1. MgCdS2 (space group P-4m2): WC computed band gap 1.95 eV
2. AlN, +1.5% shear strain between [0001] and [1-100]: HSE computed band gap 5.63 eV [experimental value: unstrained AlN (adamantine, P63mc): band gap = 6.2 eV (300 K)]
3. Sr₂CaGaN₃ (space group P4/mmm, tetragonal), +5.4% shear strain between [110] and [001]: r2SCAN0 computed band gap 1.26 eV
4. Bi₂SnTe (space group I4̄2d, tetragonal): DFT-LDA computed band gap 0.00 eV
5. WP2 (space group C2/m), -1.5% uniaxial strain along [100]: HSE computed band gap 0.00 eV [experimental value: unstrained WP2 (Cmc21): band gap = 0 eV (a metal, no gap)]
6. CaMg6Y (space group P-6m2): HSE computed band gap 0.00 eV
7. Mg₂CdZnS₄ (space group Amm2, orthorhombic): DD-r2SCANH computed band gap 4.14 eV
8. NbMnFe (space group Imma): GGA-PBEsol computed band gap 0.00 eV